Computed values

sodium bifluoride (space group P63/mmc, #194) by optB86b-vdW => cell volume per atom 14.1 A^3/atom; vs measured: NaHF2 (R-3m): volume = 11.98 Å³/atom (diffraction)
Ca2Sn2Ge3O12 (space group I41/acd, #142) by r2SCANh => computed minimum direct energy gap 4.07 eV, computed E_gap with SO coupling 4.07 eV, mass density 5.02 g/cc, E_compound − E_competing phases 29 meV per atom
Tl2Cu2HfTe4 (space group P42/mcm) by r2SCAN+rVV10 => cell volume per atom 29.1 A^3/atom
ordered CdTe0.5Se0.5 (space group R3m, #160) by rev-vdW-DF2 => magnetic moment 0.00 μB per atom
VIr2Be (space group Fm-3m, #225) by r2SCAN => formation energy from the elements -0.55 eV per atom
SnSb2Te4 (space group R-3m) by r2SCAN+rVV10 => magnetic moment 0.00 μB per atom
TiPtGa (space group P63/mmc), no spin by r2SCAN => mass density 11.23 g/cc, E_coh per atom 5.28 eV per atom, DOS at the Fermi level 0.567 per eV per atom
Sm4N2S3 (space group C2/m) by r2SCAN+rVV10 => cell volume per atom 22.5 A^3/atom; vs measured: volume = 22.37 Å³/atom (diffraction)
CaNbSe2 (space group P-1) by r2SCAN+rVV10 => cell volume per atom 21.1 A^3/atom
SnNb5Se8 (space group C2/m) by r2SCAN => mass density 6.87 g/cc, E_compound − E_competing phases 105 meV per atom, E_coh per atom 4.83 eV per atom, DOS at the Fermi level 0.37 per eV per atom
TlInGe2Se6 (space group P1, #1) by r2SCAN+rVV10 => magnetic moment 0.00 μB per atom
ordered Sn1.8Si3.2O6S4 (space group C2, #5), compare: mixture by PBEsol => V_PBEsol 19.89 A^3/atom, PBEsol formation enthalpy ΔHf at 0 K -1.862 eV per atom
CuCrF6 (space group P2221, #17) by r2SCAN+U => formation energy from the elements -2.35 eV per atom
K2Pt3S4 (space group R-3m, #166) by HSE06 => cell volume per atom 26.0 A^3/atom
fcc silver by PBE => magnetic moment 0.00 μB per atom
ScMoBe4 (space group P-6m2, #187) by rev-vdW-DF2 => cell volume per atom 11.4 A^3/atom
LiBeN (space group P213, #198) by r2SCAN => computed E_gap 3.75 eV
FeAl3O6 (space group Pna21, #33) by r2SCAN+U => site magnetic moment (max.) 3.71 Bohr magnetons, saturation magnetization 0.00 T, min(E_non-FM) − EFM -148 meV per magnetic atom
CeRhCu (space group Pnma, #62) by r2SCAN => mass density 9.27 g/cc, E_compound − E_competing phases 19 meV per atom, E_coh per atom 4.95 eV per atom, DOS at the Fermi level 0.92 per eV per atom
NaNiGaF6 (space group P-31c, #163) by r2SCAN+U => formation energy from the elements -2.77 eV per atom
MgNiZn2 (space group Fm-3m, #225) by r2SCAN => cell volume per atom 13.6 A^3/atom
Cu4MgSe2S (space group R-3m) by HSEsol => cell volume per atom 16.1 A^3/atom
Ce3Ga2B12 (space group I4/mmm) by r2SCAN => computed E_gap 0.00 eV
La4CoCd (space group F-43m, #216) by r2SCAN => mass density 6.94 g/cc, E_compound − E_competing phases 0 meV per atom, E_coh per atom 3.74 eV per atom, DOS at the Fermi level 0.79 per eV per atom